Formula & Space group & Case & Method & Remark & Result & expt. \\
\hline
WCo₃GeSi₃ & R3, rhombohedral & - & DFT-PBEsol & - & density ρ 8.891 g/cm³; average nearest-neighbor distance 2.322 angstrom; a-axis length 6.418 angstrom; lattice constant c 8.128 angstrom; mean distance between the tungsten site and the 13 closest atoms 2.648 angstrom & - \\
HfNbTiN3 & Imm2 & - & DFT-PBEsol & - & density ρ 9.573 g/cm³; average nearest-neighbor distance 2.156 angstrom; a-axis length 3.085 angstrom; b lattice parameter 4.355 angstrom; lattice constant c 9.328 angstrom; mean distance between the niobium site and the 6 closest atoms 2.212 angstrom & - \\
Cs₂AgSbCl₆ & P4/mmm, tetragonal & P4/mmm atomic arrangement with 33% mixed pairs & DFT-PBEsol & - & density ρ 3.889 g/cm³; average nearest-neighbor distance 2.788 angstrom & - \\
Pb₂WO₅ & C2/m, monoclinic & - & DFT-r2SCAN & - & density ρ 7.966 g/cm³; average nearest-neighbor distance 1.987 angstrom; a-axis length 14.28 angstrom; b lattice parameter 5.841 angstrom; lattice constant c 7.385 angstrom; angle between the a and c axes of the conventional cell 113.4 degrees & a = 14.213, b = 5.801, c = 7.348 Å (single crystal, 297 K, single-crystal X-ray diffraction, on the paper's own axes) \\
TiWAlC & P6₃mc, hexagonal & - & DFT (LDA) & - & density ρ 8.688 g/cm³; average nearest-neighbor distance 2.251 angstrom & - \\
Pb2BiNbO6 & P4/mmm & - & DFT-PBEsol & - & density ρ 9.005 g/cm³; average nearest-neighbor distance 2.224 angstrom; a-axis length 4.217 angstrom; lattice constant c 8.422 angstrom; mean distance between the niobium site and the 2 closest atoms 1.917 angstrom & - \\
cubic perovskite PbSnO₃ & - & - & DFT-PBE & - & density ρ 8.838 g/cm³; average nearest-neighbor distance 2.234 angstrom; a-axis length 4.126 angstrom; mean distance between the tin site and the 6 closest atoms 2.063 angstrom & PbSnO3 (phase not stated): density = 8.1 g/cm³ \\
TaMo₂ & I4/mmm, tetragonal & - & DFT-PBEsol & - & density ρ 12.89 g/cm³; average nearest-neighbor distance 2.729 angstrom; a-axis length 3.170 angstrom; lattice constant c 9.558 angstrom; mean distance between the tantalum site and the 8 closest atoms 2.771 angstrom & - \\
TiCo₆Ge₄Si₂ & P6̄m2, hexagonal & - & DFT-r2SCAN & - & density ρ 7.827 g/cm³; average nearest-neighbor distance 2.379 angstrom; a-axis length 4.944 angstrom; lattice constant c 7.497 angstrom; mean distance between the titanium site and the 20 closest atoms 2.966 angstrom & - \\
HfSi₂C₂Sn & Imm2, orthorhombic & - & DFT-r2SCAN & - & density ρ 7.031 g/cm³; average nearest-neighbor distance 2.114 angstrom; a-axis length 3.111 angstrom; b lattice parameter 10.97 angstrom; lattice constant c 5.221 angstrom; mean distance between the hafnium site and the 2 closest atoms 2.375 angstrom & - \\
ScLaO3 & R3c & - & DFT-PBE & - & density ρ 5.609 g/cm³; average nearest-neighbor distance 2.149 angstrom; a-axis length 5.787 angstrom; lattice constant c 14.20 angstrom; mean distance between the lanthanum site and the 6 closest atoms 2.511 angstrom & ScLaO3 (perovskite, Pnma): density = 5.786 g/cm³ (from unit-cell volume) \\
Cs2FBr & P4/mmm & - & DFT-PBEsol & - & density ρ 3.888 g/cm³; average nearest-neighbor distance 3.389 angstrom; a-axis length 4.792 angstrom; lattice constant c 6.784 angstrom; mean distance between the cesium site and the 6 closest atoms 3.390 angstrom & - \\
Hg4SSeTe2 & P-42m & - & DFT-PBEsol & - & density ρ 7.867 g/cm³; average nearest-neighbor distance 2.654 angstrom; a-axis length 6.276 angstrom; lattice constant c 6.263 angstrom; mean distance between the mercury site and the 4 closest atoms 2.718 angstrom & - \\
ZrSi₅N₈ & F4̄3m, cubic & - & DFT-PBEsol & - & density ρ 4.431 g/cm³; average nearest-neighbor distance 1.860 angstrom; a-axis length 8.017 angstrom; mean distance between the zirconium site and the 4 closest atoms 1.976 angstrom & - \\
SrFeRu2O6 & Fm-3m & - & DFT-PBE & doubtful & density ρ 6.240 g/cm³; average nearest-neighbor distance 2.105 angstrom; a-axis length 7.775 angstrom; mean distance between the iron site and the 12 closest atoms 2.749 angstrom & - \\
LuAlO₃ & R32, rhombohedral & - & DFT (LDA) & - & density ρ 7.749 g/cm³; average nearest-neighbor distance 1.978 angstrom; a-axis length 5.215 angstrom; lattice constant c 13.64 angstrom; mean distance between the lutetium site and the 6 closest atoms 2.196 angstrom & LuAlO3 (perovskite, Pnma): density = 8.34 g/cm³ (single crystal) \\